First-principles data

compound & space group & case & functional & remark & result & expt. \\
\hline
ordered Sr0.75Ca0.25O & Pm-3m & F substituting for O (F_O) (next to 6 Sr), on 1 of 16 sublattice sites & r²SCAN & doubtful: the moment doesn't fit the electron count, so bands are partly filled on this k-mesh & calculated widest gap near the Fermi level 3.834 eV; calculated gap between filled and empty levels 0.000 eV & - \\
HgRhF6 & R-3 & Au substituting for Hg (Au_Hg), on 1 of 4 sublattice sites & r2SCAN+D3(BJ)-ATM & - & calculated widest gap near the Fermi level 1.280 eV; calculated gap between filled and empty levels 0.000 eV & - \\
Ta2O5 & Cmmm & - & HSE06 & - & calculated widest gap near the Fermi level 3.572 eV; calculated gap between filled and empty levels 3.572 eV & Ta2O5 (phase not stated): band gap 3.9 eV \\
Mg3Nb6O11 & P-3m1 & Rh substituting for Mg (4-fold site), 1 in 6 & r2SCANh & doubtful: a missing or small moment may come from starting with too little spin, or none & calculated widest gap near the Fermi level 1.036 eV; calculated gap between filled and empty levels 1.036 eV; net spin moment of the cell 3 μB; largest spin moment on one atom 2.182 μB & - \\
Sn2SSe3 & P3m1 & In substituting for Sn (site 1 of 4), 1 in 12 & r2SCAN+rVV10 & doubtful & calculated widest gap near the Fermi level 0.763 eV & - \\
Ga6P3As2Sb & Pmm2 & neutral Sb-on-P antisite (site 2 of 3), 24-atom cell & HSE06 & - & calculated widest gap near the Fermi level 1.465 eV; calculated gap between filled and empty levels 1.465 eV & - \\
ordered HfS0.5Se1.5 & P3m1 & neutral Se-on-S antisite (Se_S), 24-atom supercell & HSE06 & - & calculated widest gap near the Fermi level 1.092 eV; calculated gap between filled and empty levels 1.092 eV & undoped HfS0.5Se1.5 (alloy, P-3m1): band gap 1.35 eV (300 K, optical absorption edge) \\
chalcopyrite CdGeP2 & - & - & HISS & - & calculated widest gap near the Fermi level 2.247 eV; calculated gap between filled and empty levels 2.247 eV & band gap 1.8 eV (0 K) \\
ordered Sn0.2Ge0.8S0.4Te0.6 & Cm & - & HSE06 & - & calculated widest gap near the Fermi level 0.605 eV; calculated gap between filled and empty levels 0.605 eV & - \\
Al6P2AsSb3 & P3m1 & - & HSE06 & - & calculated widest gap near the Fermi level 0.907 eV; calculated gap between filled and empty levels 0.907 eV & - \\
Sc4Al3N7 & C2/m & Cd substituting for Al (Cd_Al) (site 1 of 2), on 1 of 9 sublattice sites & HSE06 & - & calculated widest gap near the Fermi level 1.913 eV; calculated gap between filled and empty levels 0.000 eV & - \\
cinnabar (HgS) & - & Nb substituting for Hg (Nb_Hg), on 1 of 12 sublattice sites & GGA-PBEsol & - & calculated widest gap near the Fermi level 0.362 eV; calculated gap between filled and empty levels 0.000 eV & undoped HgS (hexagonal, P3121): band gap 2.0 eV (300 K) \\
ordered SnS0.5Se0.5 & R3m & neutral S-on-Se antisite (S_Se), 28-atom supercell & HSE06 & - & calculated widest gap near the Fermi level 0.601 eV; calculated gap between filled and empty levels 0.601 eV & - \\
Sr4IrO6 & R-3c & - & r2SCAN+D3(BJ)-ATM & - & calculated widest gap near the Fermi level 2.509 eV; calculated gap between filled and empty levels 0.000 eV & - \\
InGa5P6 & Pmm2 & Al substituting for Ga (site 1 of 3), 10% Al & HSE06 & - & calculated widest gap near the Fermi level 2.151 eV; calculated gap between filled and empty levels 2.151 eV & - \\
Pb3Cd3S4Se2 & Cm & - & mBEEF & - & calculated widest gap near the Fermi level 1.502 eV; calculated gap between filled and empty levels 1.502 eV & - \\